DFT results

When a neutral S-on-Se antisite in SnSeS [Imma] (24-atom cell, from the pure elements) is calculated with MACE-MPA-0 (machine-learned potential), the formation energy is -0.01 eV.
We ran GGA-PBEsol on the (11-20) surface of CdSnSb2 [P3m1] (4.6 Å film) and found that its ionization potential is 5.03 eV.
When the (110) surface of AlSb [F-43m] (19.8 Å film) is calculated with GGA-PBE, the ionization potential is 4.81 eV. In the lab, it shows an ionisation energy of 5.22 eV ((110) face).
When a (11$\bar{2}$0)-oriented surface of ordered Mg$_{0.25}$Zn$_{0.75}$O [P3m1] (6.5 Å film) is calculated with vdW-DF, the ionization potential is 5.78 eV.
When a (11$\bar{2}$0)-oriented surface of Hg$_2$Pr [P6/mmm] (5.1 Å film) is calculated with r²SCAN (remark: not the ground state), the work function φ is 3.59 eV.
We ran LDA on a neutral S vacancy defect (site 3 of 3) in ordered WS$_{1.5}$Te$_{0.5}$ [P3m1] (24-atom cell) and found that its maximum spin magnetic moment on a single atom is 0.003 μ_B.
We ran GGA-PBEsol on a film with its surfaces parallel to the (010) planes of Al$_3$Zn$_2$ (about 14 Å thick ({110} on the underlying cubic axes)) (remark: doubtful) and found that its DOS within ~0.2 eV of E$_F$ is 0.348 states/eV per atom.
When a neutral O vacancy defect in rutile-type SiO$_2$ (24-atom cell) is calculated with HSEsol, the computed largest E$_g$ near the Fermi energy is 4.924 eV and the computed E$_{LUMO}$ − E$_{HOMO}$ is 4.924 eV. In experiments on undoped SiO2 (P42/mnm), the optical gap is 8.75 eV (single crystal, 290 K, optical absorption threshold).